Computed values

YCl3 (space group C2/m, monoclinic) was studied in PET-MAD (a learned potential that was trained on r²SCAN), at its own relaxed structure and not DFT's, where its cell volume per atom equals 31.9 Å³ per atom. As measured, it has a volume of 31.05 Å³/atom (diffraction).
Si-wadeite (K2Si4O9) was studied in r²SCAN0, where its cell volume per atom equals 11.9 Å³ per atom. In the lab, it shows a volume of 12.00 Å³/atom (diffraction).
Within r²SCANh, LiH (space group Fm-3m) is found to have a cell volume per atom of 8.0 Å³ per atom. When it is measured, the volume is 8.45 Å³/atom (diffraction).
tetragonal CeC2 (space group I4/mmm) was studied in r²SCAN, where its cell volume per atom equals 15.5 Å³ per atom. In experiments on it, the volume is 16.21 Å³/atom (diffraction).
Li2WO4-I was studied in PET-MAD (a learned potential that was trained on r²SCAN), at its own relaxed structure and not DFT's, where its cell volume per atom equals 13.5 Å³ per atom. In the lab, Li2WO4 (R-3) shows a volume of 13.61 Å³/atom (diffraction).
Within B3LYP, 1T-TiSe2 (space group P-3m1, trigonal) (remark: it relaxed far from the starting structure) is found to have a cell volume per atom of 34.2 Å³ per atom. When it is measured, the volume is 21.80 Å³/atom (diffraction).
Lu5Ge3 (space group P6_3/mcm, hexagonal) was studied in r²SCAN0, where its cell volume per atom equals 23.0 Å³ per atom.
spinel FeCr2S4 (space group Fd-3m) was studied in MS2, where its cell volume per atom equals 17.8 Å³ per atom. Measurements on it find a volume of 17.83 Å³/atom (diffraction).
Within HSE06+D3, post-perovskite CaIrO3 is found to have a cell volume per atom of 11.0 Å³ per atom. Experiment gives it a volume of 11.34 Å³/atom (diffraction).
Within revTPSS, L12 TiRh3 is found to have a cell volume per atom of 13.8 Å³ per atom. In the lab, it shows a volume of 13.96 Å³/atom (diffraction).
Tl2Hg3S4 (space group C2/c, monoclinic) was studied in B3LYP (remark: it relaxed far from the starting structure), where its cell volume per atom equals 34.5 Å³ per atom. In the lab, Tl2Hg3S4 (C2/c) shows a volume of 25.07 Å³/atom (293 K, diffraction).
Within GGA-PBEsol, KBiSe2 (space group R-3m) is found to have a cell volume per atom of 29.6 Å³ per atom. Experiment gives it a volume of 30.22 Å³/atom (298 K, diffraction).